{"formula": "monoclinic CuInF4", "sg": "C2/m", "case": "-1.6% isotropic strain within the (001) plane", "xc": "DFT (PBEsol)", "remark": "doubtful", "unit-cell parameter b [Å]": 7.208}
{"formula": "monoclinic RbAgAu6S4", "sg": "Cm", "case": "-2% uniaxial strain parallel to [010]", "xc": "DFT (PBE)", "remark": "doubtful", "unit-cell parameter b [Å]": 4.403, "mean nearest-neighbour distance [Å]": 2.445}
{"formula": "monoclinic ordered MnS0.5Te0.5", "sg": "Pm", "case": "+0.75% uniaxial strain parallel to [100]", "xc": "DFT (PBEsol)", "unit-cell parameter b [Å]": 4.024, "c-axis length [Å]": 6.926, "theoretical density [g cm⁻³]": 5.123, "mean nearest-neighbour distance [Å]": 2.370, "smallest first-neighbour distance of manganese [Å]": 2.269, "distance from Mn to its farthest first-shell neighbor [Å]": 2.323}
{"formula": "monoclinic RbTlBi2O4", "sg": "C2", "case": "-1% uniaxial strain parallel to [100]", "xc": "DFT (PBE)", "remark": "doubtful", "unit-cell parameter b [Å]": 10.20, "c-axis length [Å]": 5.894, "distance from O to its farthest first-shell neighbor [Å]": 2.312}
{"formula": "orthorhombic SiSe2", "case": "+3% isotropic strain within the (100) plane", "xc": "r2SCAN+D3(BJ)", "remark": "doubtful", "unit-cell parameter b [Å]": 9.959, "experimental value": "SiSe2 (Ibam): a = 5.76, b = 6.03, c = 9.76 Å (diffraction, on the paper's own axes)"}
{"formula": "monoclinic LiAgFeTe2", "sg": "C2/m", "case": "pressurized to 6 GPa", "xc": "DFT (PBEsol)", "remark": "not the ground state; doubtful", "unit-cell parameter b [Å]": 7.580}
{"formula": "alpha-Ga", "case": "+0.5% isotropic strain within the (100) plane", "xc": "DFT (PBEsol)", "unit-cell parameter b [Å]": 7.670, "c-axis length [Å]": 4.499, "experimental value": "Ga (Cmce): a = 4.521, b = 7.662, c = 4.527 Å (293 K, on the paper's own axes)"}
{"formula": "alpha-NaOH", "sg": "Cmcm", "case": "-1.5% uniaxial strain parallel to [010]", "xc": "DFT (PBE)", "remark": "doubtful", "unit-cell parameter b [Å]": 11.30, "experimental value": "NaOH (Cmcm): b = 11.378 Å (294 K, X-ray diffraction, on the paper's own axes)"}